Calculated properties

r2SCAN+rVV10 gives Bi5 Ga3 (P3m1, No. 156) a V/N of 32.6 A^3/atom.

DFT (r2SCAN) predicts that PtSnO4 (Pmc21) has a compression modulus of 94 GPa.

HSEsol predicts that Cs2 Nb1 Rb1 Se4 (P2_1/c, No. 14) has a computed minimum direct energy gap of 2.89 eV, a bandgap calculated with spin–orbit coupling (SOC) of 2.86 eV, a theoretical density of 4.24 g/cm^3 and an energy relative to the most stable decomposition products of 0 meV/atom.

r2SCAN+U predicts that F2 Li2 O4 P1 V1 (Pna2_1, No. 33) has a V/N of 10.4 A^3/atom.

DFT (r2SCAN) gives Ca2 O1 Se1 (Pmmm, No. 47) an enthalpy of formation of -2.66 eV atom⁻¹.

r2SCAN+rVV10 predicts that InAlNbTe5 (R3m) (remark: the magnetic order is undecided) has a highest magnetic moment on any atom of 0.90 μB, a net magnetization of 0.05 T, a magnitude of the spin polarisation of the Fermi-level density of states of 47 % and an energy of the lowest non-ferromagnetic order relative to the ferromagnetic state of 0.0 meV per magnetic atom.

derived from diffusion Monte Carlo on cohesion (with LDA's fixed nodes) and from the RPA on formation and cohesion (on r2SCAN's orbitals) predicts that andalusite (Al2SiO5) has a RPA underestimation of the cohesive energy of 0.29 eV atom⁻¹.

r2SCAN+rVV10 predicts that famatinite Cu3SbS4 (I-42m, No. 121) has a theoretical density of 4.78 g/cm^3, an E_coh per atom of 3.75 eV atom⁻¹ and a density of states at the Fermi level of 0.124 per eV per atom. When it is measured, the density is 4.635 g/cm³ (famatinite, 300 K).

r2SCAN+rVV10 predicts that Cd5 F4 H6 O8 Pb1 (P1, No. 1) has a total magnetic moment per atom of 0.00 μB/atom.

DFT (r2SCAN) predicts that Al4 Fe1 Pd2 Ru1 (P4/mmm, No. 123) has a highest magnetic moment on any atom of 1.73 μB, a net magnetization of 0.00 T, a magnitude of the spin polarisation of the Fermi-level density of states of 0.00 % and an energy of the lowest non-ferromagnetic order relative to the ferromagnetic state of -55 meV per magnetic atom.

r2SCAN+rVV10 gives Ga1 Se2 Zn1 (Cmc2_1, No. 36) a total magnetic moment per atom of 0.00 μB/atom.

DFT (r2SCAN) gives Ba1 N2 O4 Zr3 (Cm, No. 8) a V/N of 17.6 A^3/atom.

DFT (r2SCAN) gives the (11-20) surface of Cr2 Se1 Te1 (P-6m2, No. 187) an E_surf of 0.53 J/m2.

DFT (r2SCAN) predicts that Ga3 La3 Th4 (P6_3mc, No. 186) has a V/N of 30.3 A^3/atom.

hybrid DFT (HSE06) gives chromium(II) selenide (I4/mmm, No. 139) a V/N of 25.4 A^3/atom. Measurements on CrSe (P63/mmc) find a volume of 17.97 Å³/atom (diffraction).

r2SCAN+rVV10 predicts that the (10-17) surface of Sc4As3 (R-3m) has an E_surf of 0.88 J/m2.

r2SCANh predicts that Ca1 H6 Ru1 Sr1 (F-43m, No. 216) has a total magnetic moment per atom of 0.00 μB/atom.

DFT (r2SCAN) gives GeTcO4 (P2/c) a V/N of 10.1 A^3/atom.

diffusion Monte Carlo on cohesion (with LDA's fixed nodes) gives Al5C3N (P63mc) a DMC cohesive energy of 5.52 eV atom⁻¹.

r2SCAN+U+rVV10 gives As2 F12 Fe1 H3 O2 (Pnma, No. 62) a total magnetic moment per atom of 0.00 μB/atom.

hybrid DFT (HSE06) gives Au1 Fr1 (Pm-3m, No. 221) a computed minimum direct energy gap of 1.83 eV and a bandgap calculated with spin–orbit coupling (SOC) of 1.08 eV.

DFT (r2SCAN) predicts that Ba1 Ca1 Sn4 (P-3m1, No. 164) has a total magnetic moment per atom of 0.00 μB/atom.

hybrid DFT (HSE06) gives Ga1 Hf2 Sb3 (P-4m2, No. 115) a bulk modulus K at the HSE06 level of 103 GPa, a HSE06 shear modulus G of 71 GPa and an elastic modulus E at the HSE06 level of 173 GPa.

DFT (r2SCAN) predicts that iron (P6_3/mmc, No. 194) has a highest magnetic moment on any atom of 2.94 μB, a net magnetization of 2.70 T, a magnitude of the spin polarisation of the Fermi-level density of states of 64 % and an energy of the lowest non-ferromagnetic order relative to the ferromagnetic state of 136 meV per magnetic atom. In the lab, Fe (Im-3m) shows a saturation magnetisation of 2.15 T (purified). In the lab, Fe (γ (fcc), Fm-3m) shows an ordered moment of 0.7 μB (for Fe, approximate, metastable γ-Fe at low temperature).

HSE06+D3 predicts that In2 Se5 Tl4 (P2_1/c, No. 14) has an enthalpy of formation of -0.52 eV atom⁻¹.

r2SCAN+rVV10 predicts that Cu18 O15 Zn2 (I4_1/a, No. 88) has an elastic shear modulus of 21 GPa and a Young's modulus of 59 GPa.

DFT (r2SCAN) predicts that Hf7Si (C2/m) has an enthalpy of formation of -0.24 eV atom⁻¹.

hybrid DFT (HSE06) gives Cs1 Na3 S10 (P2_1/c, No. 14) a total magnetic moment per atom of 0.00 μB/atom.

DFT (r2SCAN) gives PrCoIn2 (Cmmm) an elastic shear modulus of 30 GPa and a Young's modulus of 78 GPa.

DFT (r2SCAN) gives CuFeCr4S8 (F-43m) a highest magnetic moment on any atom of 3.47 μB, a net magnetization of 0.34 T and an energy of the lowest non-ferromagnetic order relative to the ferromagnetic state of -122 meV per magnetic atom. When it is measured, the ordered moment is 3.06 μB (powder, for Fe, neutron diffraction). When Fe0.5Cu0.5Cr2S4 (alloy, F-43m) is measured, the saturation moment per atom is 0.4571 μB (4 K, SQUID magnetometry).

DFT (r2SCAN) gives Hf1 O5 Zn3 (Pc, No. 7) a total magnetic moment per atom of 0.00 μB/atom.

DFT (r2SCAN) predicts that the (10-10) surface of Cl3 Ga1 Mg1 (R-3c, No. 167) has an E_surf of 0.19 J/m2.